First-principles data

crystal & space group & theory & bulk modulus [GPa] & expt. \\
\hline
ZrSiO & Cmcm & DFT (r2SCAN) & 138 & - \\
Na2CdOsN4 & I-42m & DFT (r2SCAN) & 70 & - \\
cubic Ag$_{2}$O$_{4}$Te & Fd$\bar{3}$m, cubic & DFT (r2SCAN) & 86 & - \\
ScRuSi & P-62m & DFT-PBEsol & 172 & - \\
rhombohedral B$_{8}$CeIn$_{7}$O$_{24}$ & R$\bar{3}$, rhombohedral & DFT (r2SCAN) & 164 & - \\
orthorhombic B$_{4}$CaO$_{7}$ & Pnma, orthorhombic & DFT (r2SCAN) & 150 & - \\
Ti7WCu8P12 & Pm & DFT (r2SCAN) & 144 & - \\
rhombohedral BaHfP$_{2}$ & R$\bar{3}$m, rhombohedral & DFT (r2SCAN) & 77 & - \\
cubic Rb$_{3}$SbTe$_{3}$ & P2$_{1}$3, cubic & r2SCAN+rVV10 & 12 & - \\
monoclinic Rb$_{3}$S$_{12}$Sc$_{8}$ & C2/m, monoclinic & r2SCAN+rVV10 & 68 & - \\
monoclinic GeO$_{6}$Ta$_{2}$ & Cc, monoclinic & DFT (r2SCAN) & 124 & - \\
monoclinic K$_{2}$Ni$_{2}$O$_{7}$Si$_{2}$ & C2/m, monoclinic & r2SCAN+U & 68 & - \\
tetragonal Ge$_{2}$Ru$_{2}$Th & I4/mmm, tetragonal & DFT (r2SCAN) & 164 & - \\
monoclinic Hf$_{4}$KN$_{9}$Nb$_{2}$ & P2/m, monoclinic & DFT (r2SCAN) & 152 & - \\
Y3Tl2C2 & R-3m & DFT (r2SCAN) & 62 & - \\
hexagonal HfN$_{4}$ScTi$_{2}$ & P6$_{3}$/mmc, hexagonal & DFT (r2SCAN) & 268 & - \\
orthorhombic AlBiO$_{3}$ & Pmc2$_{1}$, orthorhombic & DFT (r2SCAN) & 86 & - \\
orthorhombic LaNiO$_{3}$ & Pbcm, orthorhombic & DFT (r2SCAN) & 129 & LaNiO3 (R-3c): bulk modulus = 188 GPa (powder, room-temperature measurement) \\
1T-Se$_{2}$Ti & - & r2SCAN+D4 & 33 & - \\
monoclinic Cs$_{2}$F$_{4}$O$_{8}$W$_{3}$ & C2, monoclinic & r2SCAN+rVV10 & 31 & - \\
orthorhombic As$_{2}$CsIr$_{3}$RuSi$_{2}$Sr & Pmm2, orthorhombic & DFT (r2SCAN) & 70 & - \\
AgGaP2S6 & P312 & r2SCAN+rVV10 & 35 & - \\
orthorhombic ordered Ga$_{0.5}$Al$_{0.5}$N & Pna2$_{1}$, orthorhombic & r2SCAN+rVV10 & 207 & - \\
rhombohedral Pt$_{2}$Se$_{3}$ & R$\bar{3}$m, rhombohedral & r2SCAN+rVV10 & 59 & - \\
GaSb & - & r2SCAN+rVV10 & 56 & bulk modulus = 55 GPa (cubic) \\
InAlP2 & Pmc21 & r2SCAN+rVV10 & 81 & - \\
monoclinic GaNi$_{3}$Si$_{5}$ & C2/c, monoclinic & DFT (r2SCAN) & 163 & - \\
tetragonal AlBiRu$_{3}$Ti$_{3}$ & I$\bar{4}$m2, tetragonal & DFT (r2SCAN) & 63 & - \\
tetragonal Cd$_{13}$Li$_{2}$PbSe$_{16}$ & I$\bar{4}$2m, tetragonal & DFT (r2SCAN) & 43 & - \\
hexagonal As$_{2}$CsSc$_{4}$Te$_{3}$ & P$\bar{6}$m2, hexagonal & r2SCAN+rVV10 & 58 & - \\
tetragonal Co$_{3}$Sn$_{2}$Zr$_{2}$ & P$\bar{4}$m2, tetragonal & DFT (r2SCAN) & 139 & - \\
wurtzite GaP & P6$_{3}$mc, hexagonal & DFT (r2SCAN) & 87 & GaP (F-43m): bulk modulus = 89.8 GPa (adiabatic, ultrasonic) \\